Hf3Ti3CuTe2 (space group P-62m) by r2SCAN+SOC (remark: doubtful: it includes the strain energy of another functional's geometry) → energy of mixing from Hf6CuTe2 and Ti6CuTe2 in the P-62m structure 52.81 meV/atom
BaZnP (space group C2/m), (0 1 0) surface plane, film 12.5 angstroms in thickness by HSEsol+SOC (remark: doubtful: this k-mesh is coarse for a metal) → ionization energy 2.78 eV
Mg7AuC12 (space group Cm), long dopant–dopant distance by r2SCAN → shortest distance between the two Au atoms 4.840 Å
paramontroseite vanadium dioxide (space group Pnma) by HSE06 → density of states within about 0.4 eV of the Fermi level 0.003 states/eV per atom, largest spin moment on one atom 0.890 μB
Ba4Au3Zn (space group Pmm2), V_Zn^{0} defect, 32-atom host supercell by r2SCAN → density of states within about 0.4 eV of the Fermi level 0.777 states/eV per atom
Y16Sc3Al5O36 (space group P1) by MVS (remark: doubtful) → hole mass (harmonic mean over directions) 5.491 m_e
Rh3GeBi2 (space group Cm), Pb substituting for Bi, 1 in 12 by HISS → density of states within about 0.4 eV of the Fermi level 0.377 states/eV per atom
Ti2OsRu3Si2 (space group Pn-3m) by MS-PBEl (remark: doubtful: the gap is so narrow that the bands may be inverted) → hole mass (harmonic mean over directions) 0.238 m_e
MgLa2HfO6 (space group R-3) by PBEsol → mean electron mass 2.40 m_e
LaPdGa (space group P-6m2) by WC → density of states within about 0.4 eV of the Fermi level 0.768 states/eV per atom, shear modulus (Hill average) 15.72 GPa, Young's modulus (Hill average) 44.31 GPa, elastic constant C11 127.8 GPa, elastic constant C12 110.9 GPa, elastic constant C13 63.78 GPa
InMnI3 (space group C2/m), (1 1 0) surface plane, film 8.5 angstroms in thickness by PBEsol (remark: not the ground state) → calculated band gap 1.20 eV
KSnH (space group P21/m), (0 1 0) surface plane, film 6.9 angstroms in thickness by r2SCAN+SOC → ionization energy 2.88 eV
Nb2Ir2GaBi (space group Fdd2), Os_Ir defect, 1 in every 8 substituted by HSE06 → calculated widest gap near the Fermi level 0.851 eV, calculated gap between filled and empty levels 0.000 eV
BeCd3HgS5 (space group P1) by r2SCAN → mean electron mass 0.17 m_e
Nb2CSb (space group R-3m), (11-20) surface plane, film 11.4 angstroms in thickness by HSE06 → density of states within about 0.2 eV of the Fermi level 0.500 states/eV per atom
SrHgSn (space group P63mc), (11-20) surface plane, film 4.9 angstroms in thickness by r2SCAN → electron affinity 3.02 eV
BaAg2BSe4 (space group I-42m) by SevenNet-0 (machine-learned potential) → shear modulus (Hill average) 11.02 GPa, Young's modulus (Hill average) 30.24 GPa, elastic constant C11 58.73 GPa, elastic constant C12 44.95 GPa, elastic constant C13 30.32 GPa, elastic constant C33 42.17 GPa
Ga2Ge2O7 (space group C2/m) by SevenNet-0 (machine-learned potential) → lowest optical phonon at the zone centre (negative if imaginary) -58.56 cm⁻¹
Sc2NiGa, (110)-oriented film, film thickness ~9 Å, plane indexed on the ordered lattice, Co replacing the outermost Ni atoms by PBEsol → work function 3.77 eV
SrCu2GeS4 (space group P3221), S_Cu^{0} defect, 24-atom host supercell by r2SCAN → mean outward shift of the defect site's first shell of neighbours 0.084 Å, largest shift of a host atom 0.738 Å
Ga3AlN4 (space group Cm), (0 1 0) surface plane, film 7.9 angstroms in thickness by r2SCAN → surface energy 2.11 J/m2
Mg2Rh3In (space group Cmmm) by PBEsol → volume 15.2 Å³/atom
La2Rh4GaSn3 (space group C222), Bi_Sn defect (4-fold site), 1 in every 9 substituted by optB88-vdW → density of states within about 0.4 eV of the Fermi level 0.690 states/eV per atom
hexagonal yttrium indium oxide (space group P63cm), Fe_In defect, 1 in every 6 substituted by B1WC → calculated widest gap near the Fermi level 2.905 eV, calculated gap between filled and empty levels 2.905 eV, net spin moment of the cell 5 μB, largest spin moment on one atom 4.095 μB; vs lab value: undoped YInO3 (P63cm): band gap = 3.8 eV (powder, diffuse reflectance edge)
TiIr2Ga (space group I4/mmm) by PET-OMat-S (machine-learned potential) → shear modulus (Hill average) 87.13 GPa, Young's modulus (Hill average) 231.6 GPa, elastic constant C11 307.7 GPa, elastic constant C12 185.7 GPa, elastic constant C13 188.9 GPa, elastic constant C33 289.6 GPa
CsSrBi (space group P4/nmm) by PBEsol (remark: doubtful) → static permittivity 12.6
mitrofanovite Pt3Te4 by PBEsol (remark: doubtful: two programs disagree under PBEsol) → energy of formation -0.39 eV/atom
Y3Au2Ga (space group P4/mmm), neutral Ga-on-Au antisite, 24-atom cell, from the pure elements by PBEsol → defect formation energy 0.54 eV
NbCo2Te3 (space group P21/m) by rVV10 → bulk modulus 39 GPa
SrZn2 (space group P63/mmc), (10-10) surface plane, film 10.0 angstroms in thickness by r2SCAN → mean distance to the nearest neighbour 2.800 Å, distance between the film's outermost nuclei 8.690 Å, shortest distance between two atoms 2.523 Å
Ru4Pt (space group P63/mmc), (10-10) surface plane, film 4.7 angstroms in thickness by r2SCAN → surface energy 2.62 J/m2
CuCdHgAlS4 (space group I-4) by PBEsol → elastic constant C33 90.17 GPa, elastic constant C44 34.35 GPa, highest zone-centre vibration of the computed cell 434.9 cm⁻¹, energy of mixing from CuHg2AlS4 and CuCd2AlS4 in the I-4 structure -0.167 meV/atom, Poisson's ratio (Hill average) 0.351, longitudinal speed of sound in a polycrystal 4.523 km/s